{"formula": "antiperovskite Cr3NAs", "xc": "DFT-LDA", "calculated VBM–CBM gap [eV]": 0.00}
{"formula": "Mg8Rh2Au", "sg": "C2/m", "case": "(001) surface, 12.4 Å film", "xc": "BEEF-vdW", "calculated VBM–CBM gap [eV]": 0.00}
{"formula": "TiMo2Ge6", "sg": "C222", "xc": "HSE", "calculated VBM–CBM gap [eV]": 0.00}
{"formula": "Sc3RhNi2Ge3", "sg": "Amm2", "xc": "r²SCAN", "calculated VBM–CBM gap [eV]": 0.00}
{"formula": "Ir2PtNiAl4", "sg": "P4mm", "case": "(110) facet, t_film = 10.4 Å", "xc": "HSE", "calculated VBM–CBM gap [eV]": 0.00}
{"formula": "YPtP", "sg": "P-6m2", "case": "(11-20) facet, t_film = 12.2 Å", "xc": "GGA-PBEsol", "calculated VBM–CBM gap [eV]": 0.00}
{"formula": "NbW2Mo4", "sg": "I4mm", "xc": "HISS", "calculated VBM–CBM gap [eV]": 0.00}
{"formula": "Nb2Se", "sg": "P4/nmm", "case": "sheet, 1 layer", "xc": "r²SCAN", "calculated VBM–CBM gap [eV]": 0.00}
{"formula": "BaZn2AlSn", "sg": "I4mm", "case": "(100) surface, 9.2 Å film", "xc": "HSE12+SOC", "calculated VBM–CBM gap [eV]": 0.00}
{"formula": "CsAuClF2", "sg": "C2/m", "xc": "HSE", "remark": "doubtful: it relaxed to a cell whose proportions differ from the given one's by over 8%", "calculated VBM–CBM gap [eV]": 3.04}
{"formula": "L12 Pd3Sn", "sg": "Pm-3m", "case": "(311) surface, 7.2 Å film", "xc": "rev-vdW-DF2", "calculated VBM–CBM gap [eV]": 0.00}
{"formula": "orthorhombic SrSnO3", "sg": "Pnma", "case": "(001) facet, t_film = 11.4 Å", "xc": "GGA-PBEsol", "calculated VBM–CBM gap [eV]": 1.43, "experiment": "bulk SrSnO3 (Pnma): band gap 3.9 eV (powder, 295 K, UV-Vis-NIR reflectance)"}